First-principles data

Calculations on SnSi<sub>2</sub> [I-4m2] (-2.25% (001) biaxial strain) with GW (G0W0 from PBE) (remark: doubtful: the step to a band edge, which was taken from another method's bands, may not hold here) yield a calculated band gap of 0.6 eV. Calculations on IrPt3Ge2Si2 [Pm] with vdW-DF-cx yield an electronic density of states near the Fermi level (within about 0.2 eV) of 0.261 states/eV per atom. Calculations on Al3GaS6 [R3] (+2.25% uniaxial strain along [0001], other dimensions held) with MACE-MPA-0 (machine-learned potential) yield a strain energy of 4.496 meV/atom and a σ (uniaxial, tension positive) of 3.532 GPa. Calculations on BaC<sub>2</sub> [R-3m] with PET-OMAD-S (machine-learned potential) yield a total-energy difference E − E_I4/mmm of 22.22 meV/atom. With Tersoff (force field), we obtain for moissanite-6H (SiC) (initialized in form 2 of P63mc) an atomic volume of 10 Å³/atom. Experiment gives it a volume of 10.36 Å³/atom (6-layer polytype, diffraction). Calculations on rock-salt SnTe with PET-OMat-S (machine-learned potential) yield a bulk modulus B<sub>0</sub> of 41 GPa. When SnTe (Fm-3m) is measured, the bulk modulus is 45.7 GPa (cubic, single crystal, 80 K, from single-crystal elastic constants). With r2SCAN, we obtain for K2NiF4-type Sr<sub>2</sub>MnO<sub>4</sub> (uniaxial ε_[110] = +2%, ε<sub>⊥</sub> = 0) a directional harmonic mean hole mass ⟨1/m<sub>h</sub>*⟩⁻¹ of 2.414 m_e, a maximum site-projected spin moment of 2.753 μB, a strain energy of 3.750 meV/atom and a σ (uniaxial, tension positive) of 5.026 GPa. When unstrained Sr2MnO4 (K2NiF4 type, I4/mmm) is measured, the ordered moment is 2.42 μB (for Mn, along c, neutron diffraction). With SevenNet-0 (machine-learned potential), we obtain for CoNi<sub>3</sub>Si<sub>8</sub> [Pm-3m] (-0.5% (001) biaxial strain) an atomic volume of 13 Å³/atom. With PBE+D3(BJ), we obtain for trigonal Se (under 4.5 GPa) a dilatation ΔV/V of -11.33 %. Calculations on HfB<sub>12</sub> [Fm-3m] with PBEsol yield an electronic density of states near the Fermi level (within about 0.4 eV) of 0.097 states/eV per atom. Calculations on Al<sub>3</sub>GaP<sub>4</sub> [P-43m] with PET-OMat-S (machine-learned potential) yield an atomic volume of 21 Å³/atom. Calculations on defect chalcopyrite CdGa<sub>2</sub>Se<sub>4</sub> [I-4] (+1.5% (110) biaxial strain) with PBE yield a directional harmonic mean hole mass ⟨1/m<sub>h</sub>*⟩⁻¹ of 0.325 m_e, a strain energy of 2.190 meV/atom and an average in-plane normal stress (+ tensile, − compressive) of 0.979 GPa. With PBEsol, we obtain for CdMgSSe [P3m1] an atomic volume of 25 Å³/atom. With r2SCAN, we obtain for LaPbAlTiO6 [P42/mmc] (-3% biaxial strain in the (001) plane) an atomic volume of 11 Å³/atom. Calculations on wurtzite SiGe [P63mc] (-2.4% biaxial strain in the (0001) plane, other dimensions held) with Tersoff (force field) yield a lowest zone-centre optic mode frequency (negative when imaginary) of 130.3 cm^-1. With LDA, we obtain for Al<sub>2</sub>AsSb [R3m] (shear strain of +4.5% between the [1-100] and [0001] directions) a strain energy of 4.676 meV/atom and a shear component of the stress tensor of 1.284 GPa. Calculations on Al<sub>4</sub>AsN<sub>3</sub> [P-43m] with PBE (remark: doubtful) yield a G<sub>VRH</sub> of 66.27 GPa, a Young's modulus (Voigt–Reuss–Hill average) of 171.7 GPa, an elastic constant C<sub>11</sub> of 203.9 GPa, an elastic constant C<sub>12</sub> of 108.2 GPa, an elastic constant C<sub>44</sub> of 82.46 GPa and a ν<sub>H</sub> of 0.296. With PBE, we obtain for Nb<sub>4</sub>AsP<sub>3</sub> [C2] (uniaxial strain ε = +2.4% along [010]) a lattice parameter along the a axis of 4.749 Å, a lattice constant b of 11.78 Å, a cell parameter along the c axis of 4.749 Å, a volumetric mass density of 6.742 g cm⁻³, a mean nearest-neighbour distance of 2.557 Å and a minimum first-shell distance around P of 2.546 Å. Calculations on W<sub>2</sub>SSe<sub>3</sub> [P3m1] (-2.4% (0001) biaxial strain) with GFN1-xTB (tight binding) (remark: doubtful: it relaxed to a cell whose proportions differ from the given one's by over 8%) yield a directional harmonic mean hole mass ⟨1/m<sub>h</sub>*⟩⁻¹ of 1.077 m_e, a strain energy of 14.68 meV/atom and an average in-plane normal stress (+ tensile, − compressive) of -5.583 GPa. Calculations on KScCd<sub>2</sub>F<sub>8</sub> [Cm] (uniaxial strain ε = -1.5% along [010]) with MACE-MPA-0 (machine-learned potential) yield an atomic volume of 19 Å³/atom. Calculations on L12 Au<sub>3</sub>Ni [Pm-3m] (under 2 GPa) with PBE (remark: doubtful) yield an electronic density of states near the Fermi level (within about 0.2 eV) of 0.637 states/eV per atom. With LDA, we obtain for WReTe4 [P-6m2] (at 4 GPa) an electronic density of states near the Fermi level (within about 0.2 eV) of 0.579 states/eV per atom. With HSE06@PBE, we obtain for a freestanding sheet of Sn<sub>2</sub>SSe (uniaxial ΔL/L<sub>0</sub> = +1.6% along the in-plane direction orthogonal to a shortest lattice vector) a valence band maximum below the vacuum level of 4.7 eV. Calculations on cubic perovskite KMnF<sub>3</sub> [Pm-3m] with PBE yield a magnetic moment of 0.0 μ_B/atom. With SevenNet-l3i5 (machine-learned potential), we obtain for FeZrN<sub>2</sub>Cl [F222] a maximum phonon frequency at Γ (simulation cell) of 849.2 cm^-1. With PBE, we obtain for SnSi<sub>7</sub>C<sub>8</sub> [R3m] a formation energy per atom of -0.1 eV per atom. Calculations on Al<sub>2</sub>GeSiO<sub>7</sub> [Cm] with PBEsol0 yield a calculated lowest direct bandgap of 5.992 eV. Calculations on WTaP2I2 [P-6m2, no. 187] with rev-vdW-DF2 yield an electronic density of states near the Fermi level (within about 0.2 eV) of 0.827 states/eV per atom. Calculations on Mn<sub>6</sub>Hg<sub>2</sub>CN [P4/mmm] with PET-OMat-S (machine-learned potential) yield a formation energy per atom of 0.0 eV per atom. With PBE, we obtain for K<sub>3</sub>Cl<sub>2</sub>Br [P-6m2] (keeping the Rb<sub>3</sub>Cl<sub>2</sub>Br lattice) an ε<sub>s</sub> of 10. With PET-OMAD-S (machine-learned potential), we obtain for SnGeTe<sub>2</sub> [P4/mmm] an atomic volume of 28 Å³/atom. Calculations on MgZn<sub>2</sub>O<sub>3</sub> [I-4m2] (-2.4% (001) biaxial strain) with vdW-DF-C09 (remark: without LO-TO splitting) yield a highest optical phonon frequency at Γ of 625 cm^-1.